Computed values

NiCo3Mn [R3m, #160], external pressure of 6 GPa / AM05 / electronic DOS in a window of about ±0.2 eV centered on the Fermi energy: 1.367 states/eV per atom / degree of spin polarisation around E_F: -18.35 % / largest local spin magnetic moment μ_spin: 1.493 μB
GeSc2Te4 [R-3m] / DFT-LDA / mean atomic volume: 27.5 A^3/atom
Cd4P6ICl [C2], +1.6% biaxial strain in the (010) plane, other dimensions held / r2SCAN meta-GGA / electron band mass: 0.33 m₀
Al2CoF9 [Cmcm, #63] / PBE+U / net spin moment: 0.00 μB/atom
MoN [P63/mmc, #194], (0001) in-plane biaxial strain of +1% / DFT-LDA / electronic DOS in a window of about ±0.2 eV centered on the Fermi energy: 0.381 states/eV per atom / E_strained − E_unstrained: 4.479 meV per atom / direction-averaged in-plane stress σ_ip (positive for tension): 7.386 GPa
Ga3YN4 [Cmmm, #65] / r2SCAN meta-GGA / mean atomic volume: 10.8 A^3/atom
Sn2AlCuO6 [Pmm2, #25] / MACE-MPA-0 (machine-learned potential) (remark: without LO-TO splitting) / top zone-centre optical mode: 688 cm^-1
Mo3WS5Se3 [P3m1] / GFN1-xTB (tight binding) (remark: doubtful: it relaxed to a cell whose proportions differ from the given one's by over 8%) / mean atomic volume: 18.2 A^3/atom
Ga5P2As3 [R3m, #160], (0001) in-plane biaxial strain of -3% / GFN1-xTB (tight binding) / mean atomic volume: 22.4 A^3/atom
MoWTe4 [C2/m, #12] / AM05 / calculated lowest direct bandgap: 0.931 eV
AlGaInP3 [Cm, #8], uniaxial strain ∥ [010]: -4.5%, transverse dimensions constant / DFT (PBE) / mean NN distance: 2.378 angstrom / min. P–1NN distance: 2.349 angstrom / first-shell P bond distance (max.): 2.550 angstrom
cubic perovskite ZrBaO3, uniaxial [111] strain of +2.4% / revPBE / softest optical mode frequency at q = 0 (negative if unstable): 68.36 cm^-1
PbAu2 [Fd-3m, #227] / DFT (PBEsol) / a-axis lattice constant: 7.951 angstrom / ρ: 15.89 g/cm3 / mean NN distance: 2.973 angstrom / min. Au–1NN distance: 2.811 angstrom / first-shell Au bond distance (max.): 2.811 angstrom [lab value: a = 7.914 Å (cubic Laves phase, 300 K, x-ray diffraction)]
Ti3Al5 [Pmmm], +3% biaxial strain in the (010) plane / EAM (force field) / mean atomic volume: 17.6 A^3/atom
AlIn4N3As2 [R3m, #160] / PET-OMat-S (machine-learned potential) / mean atomic volume: 19.3 A^3/atom
ZnSe [P63/mmc, #194] / r2SCAN+rVV10 / relative energy vs. the sphalerite-type polymorph: 303.9 meV per atom
Al2GaPAs2 [P3m1, #156], (0001) in-plane biaxial strain of -1% / DFT (PBEsol) / mean atomic volume: 21.7 A^3/atom
Li8GeO6 [R-3, #148], +1.6% equibiaxial strain in (0001), other strain components zero / DFT (PBEsol) / electron band mass: 0.63 m₀
GaN / HSE06 hybrid DFT / calculated lowest direct bandgap: 2.949 eV [lab value: band gap = 3.3 eV (0 K, direct)]
Ta2Nb4C3 [P-3m1], -0.75% uniaxial strain along [1-100] / DFT (PBE) / a-axis lattice constant: 3.115 angstrom / c-axis lattice parameter: 14.97 angstrom / ρ: 10.11 g/cm3 / mean NN distance: 2.188 angstrom / min. Ta–1NN distance: 2.186 angstrom / first-shell Ta bond distance (max.): 2.195 angstrom
InSe [P63/mmc, #194] / PET-MAD-S 1.6 (machine-learned potential) (remark: doubtful: it includes the strain energy of another functional's geometry) / total energy with respect to the R3m structure: 195.1 meV per atom
ZnSn2CdO4 [I4mm, #107] / MACE-MPA-0 (machine-learned potential) (remark: doubtful: it includes the strain energy of another functional's geometry) / formation energy per atom: -1.19 eV atom⁻¹
Pb4Fe4Sr3 [Immm, #71] / DFT (PBE) / net spin moment: 1.05 μB/atom
BiAlRh4Zr2 [R-3m, #166] / r2SCAN meta-GGA / electronic DOS in a window of about ±0.2 eV centered on the Fermi energy: 0.367 states/eV per atom
TiHfC2 [R-3m, #166], (0001) in-plane biaxial strain of -1.5% / r2SCAN meta-GGA / electronic DOS in a window of about ±0.2 eV centered on the Fermi energy: 0.126 states/eV per atom / direction-averaged in-plane stress σ_ip (positive for tension): -8.942 GPa
α-Co / DFT (PBEsol) / electronic DOS in a window of about ±0.2 eV centered on the Fermi energy: 0.888 states/eV per atom / degree of spin polarisation around E_F: -63.88 % / largest local spin magnetic moment μ_spin: 1.682 μB [lab value: ordered moment = 1.71 μB (powder, for Co)]
Ge2SiN4 [Cc, #9], external pressure of 4 GPa / DFT (PBE) / calculated bandgap: 2.86 eV
zinc-blende GaP [F-43m], +1% uniaxial strain along [110] / PET-OMat-S (machine-learned potential) / mean atomic volume: 21.0 A^3/atom [lab value: unstrained GaP (F-43m): volume = 20.24 Å³/atom (diffraction)]
Zn3CdSe4 [P-43m, #215] / DFT (PBEsol) / calculated bandgap: 0.98 eV [lab value: Zn3CdSe4 (alloy, F-43m): band gap = 2.46 eV (film, 15 K, photoluminescence)]
Ti4BNS2 [P-3m1] / DFT (PBEsol) / formation energy per atom: -1.49 eV atom⁻¹
Pb5S3Se2 [R-3m, #166], (0001) in-plane biaxial strain of +3% / PET-OMAD-S (machine-learned potential) / E_strained − E_unstrained: 7.890 meV per atom / direction-averaged in-plane stress σ_ip (positive for tension): 1.587 GPa
CsCl-type CdSc / SevenNet-l3i5 (machine-learned potential) / mean atomic volume: 22.3 A^3/atom